[LDA] TaVF [Cm]: lattice constant a = 4.373 Å, lattice constant b = 3.058 Å, lattice constant c = 5.823 Å, density = 10.76 g/cm³, mean distance to the nearest neighbour = 2.113 Å, β of the conventional cell = 96.17 °
[PBE] sphalerite-type cadmium telluride, Se_Te center, substitution level 1/16: lattice constant a = 6.569 Å, mean distance from the doped site to its 4 nearest neighbours = 2.714 Å, change in volume per atom = -1.180 %
[PBEsol] ZrTa2Ga9 [C2/m]: lattice constant a = 13.91 Å, lattice constant b = 5.389 Å, lattice constant c = 5.154 Å, density = 9.373 g/cm³, mean distance to the nearest neighbour = 2.682 Å, β of the conventional cell = 97.72 °
[PBE] InSb [P3m1], Zn substituting for In, 1 in 18: lattice constant a = 4.657 Å, lattice constant c = 7.682 Å, mean distance from the doped site to its 4 nearest neighbours = 2.698 Å, change in volume per atom = -1.409 %
[PBE] Zn2SSe [P-4m2], at a (001) biaxial strain of +3%: lattice constant a = 4.073 Å, lattice constant c = 5.392 Å
[PBEsol] Sn2PbSi [Pmm2], In_Pb center, 12.5% In doping: lattice constant a = 4.434 Å, lattice constant b = 4.476 Å, lattice constant c = 6.383 Å, mean distance from the doped site to its 4 nearest neighbours = 2.688 Å, change in volume per atom = -0.873 %
[r2SCAN] β-lithium phosphate: lattice constant a = 6.076 Å, lattice constant b = 5.209 Å, lattice constant c = 4.813 Å [measured: a = 6.13, c = 4.87 Å (powder X-ray diffraction, on the paper's own axes)]
[r2SCAN] fluorite-type SrCl2 [Fm-3m], Br substituting for Cl, 1 in 16: lattice constant a = 7.022 Å, mean distance from the doped site to its 4 nearest neighbours = 3.092 Å, change in volume per atom = 1.220 %
[PBEsol] magnesium telluride [I4/mmm], at a (001) biaxial strain of +1.5%: lattice constant a = 4.239 Å, lattice constant c = 5.862 Å
[rev-vdW-DF2] WMoS2Te2 [P-6m2], Bi_Te center, substitution level 1/8: lattice constant a = 3.313 Å, lattice constant c = 13.46 Å, mean distance from the doped site to its 3 nearest neighbours = 2.874 Å, change in volume per atom = -0.079 %
[PBE] aluminum antimonide [F-43m]: lattice constant a = 6.232 Å, density = 4.082 g/cm³, mean distance to the nearest neighbour = 2.698 Å, mean distance from Sb to its 4 nearest neighbours = 2.698 Å [measured: a = 6.136 Å (sphalerite, 298 K), density = 4.26 g/cm³ (300 K)]
[PBE] cubic tantalum carbide, O_C center, substitution level 1/16: lattice constant a = 4.482 Å, mean distance from the doped site to its 6 nearest neighbours = 2.391 Å, change in volume per atom = 0.475 %
[r2SCAN] Nb2AsP [P1]: lattice constant a = 3.386 Å, lattice constant b = 6.287 Å, lattice constant c = 6.809 Å
[r2SCAN] CdZnS2 [R3m]: lattice constant a = 3.967 Å, lattice constant c = 19.71 Å, density = 4.485 g/cm³, mean distance to the nearest neighbour = 2.385 Å, shortest distance between two atoms = 2.321 Å
[PBEsol] Ta4ZnSiC2 [P-6m2]: lattice constant a = 3.148 Å, lattice constant c = 12.88 Å
[PBEsol] Cd2SeS [Cm]: lattice constant a = 7.296 Å, lattice constant b = 4.212 Å, lattice constant c = 7.310 Å, density = 5.265 g/cm³, mean distance to the nearest neighbour = 2.553 Å, mean distance from S to its 4 nearest neighbours = 2.545 Å